When NiAs-type magnesium selenide in P6_3/mmc, hexagonal (+2% (0001) biaxial strain) is calculated with HSE06, the computed lowest direct band-gap energy E_dir is 3.069 eV. When unstrained MgSe (zincblende, F-43m) is measured, the band gap is 4.0 eV.
We ran PET-OMAD-S (machine-learned potential) on Hf4GaC2Se in P-6m2 and found that its elastic tensor component C44 is 116.8 GPa, its Poisson's ratio from the Hill-averaged bulk and shear moduli is 0.218, its polycrystalline longitudinal elastic wave velocity v_l is 4.888 km s⁻¹, its transverse elastic wave velocity in the polycrystal is 2.937 km s⁻¹ and its Debye temperature derived from elastic moduli is 386.2 K.
When YCu6Sb in P4/mmm, tetragonal is calculated with MACE-MPA-0 (machine-learned potential) (remark: doubtful: the cell is unstable against strain in DFT), the Voigt–Reuss–Hill shear modulus is 10.83 GPa, the isotropic Young's modulus in the Voigt–Reuss–Hill (VRH) scheme is 31.24 GPa, the elastic tensor component C11 is 112.8 GPa, the elastic tensor component C12 is 75.53 GPa, the elastic tensor component C13 is 75.83 GPa and the elastic tensor component C33 is 127.1 GPa.
We ran HSE06 on AgCu2 in I4/mmm, tetragonal and found that its cell volume per atom is 14 A^3/atom.
We ran MACE-MPA-0 (machine-learned potential) on Ca2CdSnN in P4/mmm and found that its Voigt–Reuss–Hill shear modulus is 28.51 GPa, its isotropic Young's modulus in the Voigt–Reuss–Hill (VRH) scheme is 72.83 GPa, its elastic tensor component C11 is 84.44 GPa, its elastic tensor component C12 is 22.44 GPa, its elastic tensor component C13 is 50.00 GPa and its elastic tensor component C33 is 88.24 GPa.
We ran HSE06 on CaLaPb6 in Fm-3m, cubic (remark: doubtful: it includes the strain energy of another functional's geometry) and found that its mixing enthalpy with respect to Pm-3m LaPb3 and Pm-3m CaPb3 is -0.810 meV atom⁻¹.
We ran PBEsol on BAl3P3As in P3m1, trigonal and found that its ΔE_f is -0.3 eV per atom.
We ran r²SCAN on Zn2GaNO2 in Cmc21 and found that its softest optical mode frequency at q = 0 (negative if unstable) is 106.4 1/cm.
When Ag2ZnSnTe4 in I-42m, tetragonal is calculated with PET-MAD-S 1.6 (machine-learned potential), the bulk modulus is 43 GPa.
When LiH (lithium hydride) in R3m, rhombohedral (-3% (0001) biaxial strain) is calculated with TPSSh, the computed lowest direct band-gap energy E_dir is 4.360 eV, the strain energy is 9.766 meV atom⁻¹ and the avg. in-plane stress (+ = tension) is -4.427 GPa.
When Cu2HgGeS2Te2 in C2 is calculated with r²SCAN, the softest optical mode frequency at q = 0 (negative if unstable) is 38.76 1/cm.
We ran r²SCAN on NaSrRhF6 in P312, trigonal and found that its static dielectric constant ε_0 is 7.
When Ir5LiAl4 in P4/mmm, tetragonal (using the Ir5ZnAl4 cell parameters) is calculated with PBEsol, the density of states within about 0.2 eV of the Fermi energy is 0.297 states/eV per atom.
When Sc2In2YN5 in R3m is calculated with PET-OMat-S (machine-learned potential) (remark: without LO-TO splitting), the ω_max(Γ) is 605 1/cm.
When Ga2AlBSb4 in R3m, rhombohedral is calculated with PET-MAD-S 1.6 (machine-learned potential), the ΔE_f is 0.0 eV per atom.
When Zr2Sn in P4/nmm is calculated with r²SCAN, the cell volume per atom is 23 A^3/atom.
We ran AM05 on Mo2InC in R3m, rhombohedral and found that its computed band-gap energy is 0.0 eV.
We ran PBEsol on AlNiF6 in R-3, rhombohedral (remark: doubtful: two programs disagree under PBEsol) and found that its net spin moment is 0.4 μB/atom.
We ran WC on MgZn3STeSe2 in Pmm2, orthorhombic (remark: doubtful: it includes the strain energy of another functional's geometry) and found that its ΔE_f is -0.7 eV per atom.
When ZrPtSe2Te2 in P3m1, trigonal (-0.75% strain applied along the [11-20] axis) is calculated with r²SCAN+D3(BJ) (remark: without LO-TO splitting), the ω_max(Γ) is 244 1/cm.
When BaPtSe6 in P-1 is calculated with PBEsol (remark: without LO-TO splitting), the ω_max(Γ) is 238 1/cm.
When SbSe2S3F in P1, triclinic is calculated with rVV10 (remark: without LO-TO splitting), the ω_max(Γ) is 402 1/cm.
When CaSnI4 in C2/m, monoclinic is calculated with LDA, the ΔE_f is -1.5 eV per atom.
We ran PET-OMAD-S (machine-learned potential) on Sc3AlO in Pm-3m, cubic and found that its polycrystalline longitudinal elastic wave velocity v_l is 7.207 km s⁻¹, its transverse elastic wave velocity in the polycrystal is 4.330 km s⁻¹ and its Debye temperature derived from elastic moduli is 562.0 K.
We ran HSE06 on MgHg4Te5 in I-4m2, tetragonal and found that its computed lowest direct band-gap energy E_dir is 0.454 eV.
We ran HSE06+BSE on GaVO4 (gallium orthovanadate) in I-4, tetragonal and found that its binding energy of the lowest Q = 0 exciton is 2.633 eV, its E_opt (first bright exciton) is 3.117 eV and its refractive index at λ = 589 nm from the Bethe–Salpeter equation is 1.802.
When Ba2V3O9 in P2_1, monoclinic (-1% (001) biaxial strain) is calculated with r²SCAN+rVV10, the cell volume per atom is 14 A^3/atom. Experiment gives unstrained Ba2V3O9 (P21) a volume of 14.70 Å³/atom (diffraction).
When Sr2RhAl in R3m is calculated with r²SCAN, the intrinsic resistivity at 300 K is 20 μΩ·cm.
We ran MACE-MPA-0+D3(BJ) (machine-learned potential) on BaO4Br2 in Ccce, orthorhombic and found that its softest optical mode frequency at q = 0 (negative if unstable) is 60.40 1/cm.
We ran rSCAN on Cd2SnGeAs4 in I-4, tetragonal and found that its mixing enthalpy with respect to I-42d CdSnAs2 and I-42d CdGeAs2 is 3.400 meV atom⁻¹.
When Ba2LaZrO6 in C2/m, monoclinic is calculated with MACE-MPA-0 (machine-learned potential), the ΔE_f is -3.1 eV per atom.
We ran HSE06 on NbAg4 in I4/m and found that its softest optical mode frequency at q = 0 (negative if unstable) is 112.0 1/cm.